Computed values

Compound  Symmetry  Case  Theory  Remark  Calculated minimum direct band gap [eV]  observed
Ta2O5  Cmmm  -0.8% uniaxial strain along [001]  PBEsol  -  2.799  unstrained Ta2O5 (Amm2): band gap 4.0 eV (powder, diffuse reflectance)
trigonal Mg4SeTe3  P3m1  -0.75% biaxial strain in the (0001) plane  HSE06@PBE  -  2.686  -
rhombohedral Ga3AlO6  R3  +3.6% uniaxial strain along [11-20]  PBEsol  -  3.169  Al0.5Ga1.5O3 (alloy, monoclinic beta, C2/m): band gap 5.15 eV (film, XPS energy loss onset)
InGaSeTe  P3m1  -  LDA  doubtful: the gap is so narrow that the bands may be crossed or inverted  0.129  -
tetragonal CsRbCu2Hf2N4  I-42m  +1.5% biaxial strain in the (001) plane  optB88-vdW  -  0.773  -
monoclinic CdHgCl2Br2  P2_1/m  -1.6% uniaxial strain along [010]  PBE+D3(BJ)  -  2.184  -
tetragonal LiCs3BrICl2  P4/mmm  -  HSE06@PBE  -  4.441  -
tetragonal Al3P2As  I-4m2  -  GW (G₀W₀@PBE)  -  2.590  -
MgLu2S4 thiospinel  -  -  HSE06@PBE  -  2.943  -
PtPdSe2S2  -  isolated sheet  PW91  -  1.371  -
wurtzite ZnS  -  -1.2% biaxial strain in the (11-20) plane  PBE+D3  -  2.509  unstrained ZnS (2H, P63mc): band gap 3.91 eV (2 K, gap at Gamma)
trigonal ZnBe2N2  P-3m1  -  HSE06@PBE  -  4.964  -
tetragonal HfZr3O8  P-42m  -1% biaxial strain in the (110) plane  HSE06  -  5.863  -
monoclinic TeSe11  C2  +2.4% biaxial strain in the (001) plane, other dimensions held  HSE06@PBE  -  1.075  -
tetragonal InYAl2N4  P-42m  +1.5% biaxial strain in the (110) plane  HSE06@PBE  -  2.754  -
zinc-blende GaP  F-43m  +2% biaxial strain in the (110) plane  GW (G₀W₀@PBE)  -  2.330  unstrained GaP (sphalerite, F-43m): smallest direct gap 2.9 eV